First-principles data

1. TiWAl6 [P4/mmm, tetragonal]: PET-MAD-S 1.6 (machine-learned potential) average volume per atom 15 Å3/atom
2. Mn3Ge [P63/mmc]: PET-OMat-S (machine-learned potential) average volume per atom 12 Å3/atom
3. Y3Sc4N7 [R-3m, rhombohedral], 43% unlike-species pairs, R-3m ordering: MACE-MPA-0+D3(BJ) (machine-learned potential) average volume per atom 13 Å3/atom
4. Rh3Cu3Al2 [R-3m, rhombohedral]: PET-MAD-S 1.6 (machine-learned potential) average volume per atom 13 Å3/atom
5. Al3Ta3N8 [Pm, monoclinic]: DFT (PBEsol) average volume per atom 13 Å3/atom
6. Au2PdInSn4 [P2/m, monoclinic], (001)-plane biaxial strain: -0.75%: DFT (PBEsol) average volume per atom 23 Å3/atom
7. Ce2YO3 [P-3m1, trigonal]: SevenNet-0 (machine-learned potential) average volume per atom 15 Å3/atom
8. Tl2Y2S3O [Pm, monoclinic]: PET-MAD-S 1.6 (machine-learned potential) average volume per atom 25 Å3/atom
9. ordered In0.5Al0.5P [P3m1, trigonal]: DFT (PBEsol) average volume per atom 23 Å3/atom
10. η-AuSn4 [Ccce, orthorhombic]: r2SCAN meta-GGA average volume per atom 25 Å3/atom [experimental value: AuSn4 (Aea2): volume = 24.84 Å³/atom (diffraction)]
11. TiMoRu3Ni3 [P4mm]: r2SCAN meta-GGA average volume per atom 13 Å3/atom
12. 6H-SiC [P63mc], started as P63mc (form 2): non-SCC DFTB (tight binding) average volume per atom 11 Å3/atom [experimental value: volume = 10.36 Å³/atom (6-layer polytype, diffraction)]
13. LiCu3V2F12 [Cmmm, orthorhombic]: PBE+U average volume per atom 12 Å3/atom
14. ordered GaTe0.5Se0.5 [P-6m2, hexagonal]: DFT-LDA average volume per atom 27 Å3/atom
15. hexagonal diamond elemental silicon: GFN1-xTB (tight binding) average volume per atom 22 Å3/atom [experimental value: Si (Fd-3m): volume = 20.02 Å³/atom (diffraction)]
16. AlB3P4 [Imm2]: PBE+D3(BJ) average volume per atom 17 Å3/atom
17. LiLaPbP2 [Pmmm], -1.5% biaxial strain in the (001) plane: vdW-DF-cx average volume per atom 21 Å3/atom
18. L12 Ni3Fe [Pm-3m]: DFT (PBE) average volume per atom 11 Å3/atom [experimental value: volume = 11.14 Å³/atom (diffraction)]
19. NbMoN2 [P-3m1, trigonal]: MACE-MPA-0 (machine-learned potential) average volume per atom 10 Å3/atom
20. orthorhombic MgSiN2 [Pna21], -2% uniaxial strain along [100]: PET-OMat-S (machine-learned potential) average volume per atom 11 Å3/atom
21. FeBC [P63mc], +0.5% biaxial strain in the (11-20) plane: PET-OMat-S (machine-learned potential) average volume per atom 8 Å3/atom
22. ordered CdSe0.2Te0.8 [R3m, rhombohedral]: r2SCAN meta-GGA average volume per atom 34 Å3/atom
23. NaInB2C2 [P-3m1, trigonal], at p = 1.5 GPa: PET-OMat-S (machine-learned potential) average volume per atom 11 Å3/atom
24. In2AlGaO6 [Cm], -1.6% biaxial strain in the (001) plane: PET-OMAD-S (machine-learned potential) average volume per atom 11 Å3/atom